{"compound": "In5As2Sb3", "space_group": "R3m", "system": "-0.75% biaxial strain in the (11-20) plane", "method": "PBEsol", "lowest q = 0 optical phonon frequency ν_opt (minus sign if imaginary) [1/cm]": 24.78}
{"compound": "In₂Ag₃La", "space_group": "Cmmm", "method": "PBEsol", "density of states N(E) averaged over approximately EF ± 0.2 eV [states/eV per atom]": 0.436, "Hill-averaged shear modulus GH [GPa]": 38.14, "Young's modulus (Voigt–Reuss–Hill average) [GPa]": 99.23, "free-carrier plasma energy averaged over all directions [eV]": 5.005, "orientation-averaged ρλ product [10⁻¹⁶ Ω m²]": 14.32, "νH": 0.301}
{"compound": "BeRbAs", "space_group": "P6̄m2", "method": "r²SCAN", "V/N [Å^3/atom]": 24.4}
{"compound": "Nb4Co4Ga2BiSb", "space_group": "I-4", "method": "LDA", "remark": "doubtful: it includes the strain energy of another functional's geometry", "ΔHf [eV/atom]": -0.39}
{"compound": "rock-salt ZrC", "space_group": "Fm-3m", "system": "+3% biaxial strain in the (110) plane", "method": "PBEsol", "density of states N(E) averaged over approximately EF ± 0.2 eV [states/eV per atom]": 0.156, "average vF [10⁵ m/s]": 5.472, "strain energy per atom [meV/atom]": 34.63, "⟨σ∥⟩ (tension positive) [GPa]": 13.85}
{"compound": "K2Li2HfTe4", "space_group": "C222", "method": "r²SCAN", "lowest q = 0 optical phonon frequency ν_opt (minus sign if imaginary) [1/cm]": 31.90, "average high-frequency dielectric constant": 4.419, "n_avg (long-wavelength limit, mean over directions)": 2.102}
{"compound": "GaMg₃Ca₂", "space_group": "R3̄m", "method": "SCAN", "density of states N(E) averaged over approximately EF ± 0.4 eV [states/eV per atom]": 0.585}
{"compound": "TaVC2", "space_group": "Pmmn", "method": "TM", "ΔHf [eV/atom]": -0.59}
{"compound": "SiC", "space_group": "Cmmm", "method": "r2SCAN+D3(BJ)", "lowest q = 0 optical phonon frequency ν_opt (minus sign if imaginary) [1/cm]": 254.5}
{"compound": "211 MAX phase AlZr₂C", "method": "r²SCAN", "lowest q = 0 optical phonon frequency ν_opt (minus sign if imaginary) [1/cm]": 69.21}
{"compound": "ZnPt₃CaSr", "space_group": "R3m", "system": "at 15 GPa", "method": "revTPSS", "density of states N(E) averaged over approximately EF ± 0.2 eV [states/eV per atom]": 0.256}
{"compound": "GaTeH", "space_group": "P1", "method": "r2SCAN+D3(BJ)", "length of lattice vector a [angstrom]": 4.068, "unit cell dimension b [angstrom]": 4.068, "cell parameter along the c axis [angstrom]": 10.66, "volumetric mass density [g cm⁻³]": 4.311, "mean nearest-neighbour distance [angstrom]": 1.944, "average distance between Te and its 3 nearest neighbours [angstrom]": 2.663}
{"compound": "CoI₃", "space_group": "R3̄", "system": "at 4.5 GPa", "method": "HSE06", "calculated bandgap [eV]": 1.18}
{"compound": "NiSr₂O₃", "space_group": "Immm", "method": "PET-OMat-S (machine-learned potential)", "V/N [Å^3/atom]": 14.7}
{"compound": "SnNiCo₃Y", "space_group": "P2/m", "method": "HSE06", "calculated bandgap [eV]": 0.00}
{"compound": "PtNiF₆", "space_group": "R3̄", "system": "-1.5% biaxial strain in the (10-10) plane", "method": "r²SCAN", "lowest q = 0 optical phonon frequency ν_opt (minus sign if imaginary) [1/cm]": 167.0}
{"compound": "Co₃Sr₂O₅", "space_group": "Immm", "method": "rigid-ion Morse (force field)", "V/N [Å^3/atom]": 13.1}
{"compound": "AlIn₃P₂As₂", "space_group": "Cm", "method": "PBEsol", "V/N [Å^3/atom]": 25.3}
{"compound": "AlCaAsO", "space_group": "P6₃mc", "method": "PBEsol", "calculated smallest direct gap [eV]": 2.305}
{"compound": "BiHg₃ClI₂", "space_group": "Pm", "method": "LMBJ", "remark": "doubtful: so small a gap may close between the k-points", "calculated bandgap [eV]": 0.02}
{"compound": "AlCuSSe", "space_group": "I2₁2₁2₁", "method": "PET-MAD-S 1.6 (machine-learned potential)", "ΔHf [eV/atom]": -0.87}
{"compound": "Mo₂BGa", "space_group": "P6₃/mmc", "method": "r²SCAN", "V/N [Å^3/atom]": 13.5}
{"compound": "HfTiNbN3", "space_group": "I4mm", "method": "PBEsol", "remark": "without LO-TO splitting", "ω_max(Γ) [1/cm]": 637}
{"compound": "C", "space_group": "R-3m", "system": "+2.4% uniaxial strain along [0001]", "measured": "unstrained C (Fd-3m): volume = 5.67 Å³/atom (303 K, diffraction)", "method": "LDA", "V/N [Å^3/atom]": 9.1}
{"compound": "Al₂Ga₂InAs₅", "space_group": "I4̄m2", "system": "-1.5% uniaxial strain along [110]", "method": "SevenNet-0 (machine-learned potential)", "remark": "without LO-TO splitting", "ω_max(Γ) [1/cm]": 328}
{"compound": "BSe", "space_group": "R3̄m", "method": "G0W0+BSE", "lowest direct exciton binding energy [eV]": 0.255, "first bright exciton energy EX [eV]": 4.013, "BSE refractive index at 589 nm": 2.749}
{"compound": "SnAg₂MgSe₄", "space_group": "I4̄2m", "system": "+0.5% biaxial strain in the (100) plane", "method": "r2SCAN+rVV10", "calculated smallest direct gap [eV]": 0.439}
{"compound": "HfSeTe", "space_group": "P3m1", "system": "+1.2% uniaxial strain along [11-20]", "method": "mBEEF", "density of states N(E) averaged over approximately EF ± 0.2 eV [states/eV per atom]": 0.180}
{"compound": "In3GaTe4", "space_group": "R3m", "method": "r2SCAN+D3(BJ)", "volumetric mass density [g cm⁻³]": 5.557, "mean nearest-neighbour distance [angstrom]": 2.748, "length of lattice vector a [angstrom]": 4.253, "cell parameter along the c axis [angstrom]": 52.91, "mean distance between the tellurium site and the 3 closest atoms [angstrom]": 2.804}
{"compound": "Fe₄TiSc", "space_group": "F4̄3m", "method": "r²SCAN", "remark": "doubtful; without LO-TO splitting", "ω_max(Γ) [1/cm]": 365}
{"compound": "YAl3O6", "space_group": "R3", "system": "+0.75% uniaxial strain along [0001]", "method": "r²SCAN", "remark": "without LO-TO splitting", "ω_max(Γ) [1/cm]": 761}
{"compound": "Be₄CdSSe₄", "space_group": "I4̄m2", "method": "r²SCAN", "ΔHf [eV/atom]": -0.90}